According to HSE06, Y4AsP2Se (P2/m) (-1.5% (001) biaxial strain) has a volume of 23 Å³/atom. According to MS-PBEl, MgRhN (P4/mmm) has a volume of 12 Å³/atom. According to r²SCAN+D3(BJ), K2ZnGeO4 (I-4) has a volume of 15 Å³/atom. At the HISS level, Al2Ga2N3As (Cm) shows a volume of 13 Å³/atom. At the PBEsol level, SnGe2S6 (C2/c) shows a volume of 24 Å³/atom. At the r²SCAN-L level, beta-Sn (-1% [001] uniaxial strain) shows a volume of 28 Å³/atom. In experiments on unstrained Sn (I41/amd), the volume is 27.05 Å³/atom (diffraction). According to BLYP+D3(BJ), Cs2Na2HgP2 (R-3m) has a volume of 34 Å³/atom. According to PET-MAD-S 1.6 (machine-learned potential), TaW3Ru2 (Cmm2) has a volume of 16 Å³/atom. According to PET-MAD-S 1.6 (machine-learned potential), LuSeF (P-6m2) has a volume of 17 Å³/atom. According to PET-OMat-S+D3(BJ) (machine-learned potential), Li2TeIBr5 (Cm) (-1% [100] uniaxial strain) has a volume of 28 Å³/atom. According to PET-OMAD-S (machine-learned potential), hexagonal-diamond Ge (P63/mmc) (started as lonsdaleite) has a volume of 23 Å³/atom. In experiments on Ge (Fd-3m), the volume is 22.64 Å³/atom (298 K, diffraction). According to HISS+SOC, HgCdSe2 (R3m) has a volume of 28 Å³/atom. According to r²SCAN+D3(BJ), ScSb3SeTe5 (Pm) has a volume of 31 Å³/atom. At the r²SCAN level, Ti2MoNi (Fm-3m) shows a volume of 14 Å³/atom. At the PBEsol level, NiSi2 (Fm-3m) (+1% biaxial strain in the (001) plane) shows a volume of 13 Å³/atom. In experiments on unstrained NiSi2 (Fm-3m), the volume is 13.17 Å³/atom (diffraction). According to SevenNet-l3i5 (machine-learned potential), CaYCd2 (Fm-3m) has a volume of 27 Å³/atom. According to AM05, PtCu (Pm-3m) has a volume of 13 Å³/atom. At the HSEsol level, InNiSb (F-43m) shows a volume of 19 Å³/atom. According to r²SCAN+D4, Ag (+0.75% (110) biaxial strain) has a volume of 17 Å³/atom. In experiments on unstrained Ag (Fm-3m), the volume is 17.05 Å³/atom (293 K, diffraction). According to optB86b-vdW, Mg2SnPbPAs3 (P1) has a volume of 28 Å³/atom. According to PBEsol, Zr2Ta2CoIrSi4 (C222) has a volume of 16 Å³/atom. According to SG4, InGa2P3 (P3m1) (+0.8% (0001) biaxial strain) has a volume of 22 Å³/atom. According to vdW-DF3-opt1, ZrSe2 (R-3m) has a volume of 26 Å³/atom. At the PBEsol level, stannite Cu2CdSnSe4 shows a volume of 24 Å³/atom. As measured, it has a volume of 24.26 Å³/atom (diffraction). At the r²SCAN level, K3BAs2 (C2/c) shows a volume of 31 Å³/atom. According to r²SCAN, Sn3Si4Ge7 (R3m) has a volume of 24 Å³/atom. At the PBEsol level, AgCuHgSnS4 (I-4) (+0.5% biaxial strain in the (100) plane) shows a volume of 22 Å³/atom. At the LDA level, W2Si (I4/mcm) shows a volume of 14 Å³/atom. At the HSE06 level, ZnAl4Sb4S (R3m) shows a volume of 28 Å³/atom. At the PBEsol level, TiTa3Si2 (Fmm2) shows a volume of 16 Å³/atom. According to optB86b-vdW, TiTe2 (R-3m) has a volume of 27 Å³/atom. Experiment gives TiTe2 (P-3m1) a volume of 26.76 Å³/atom (diffraction). According to MACE-MPA-0 (machine-learned potential), WMoRuCo (Pmm2) has a volume of 14 Å³/atom.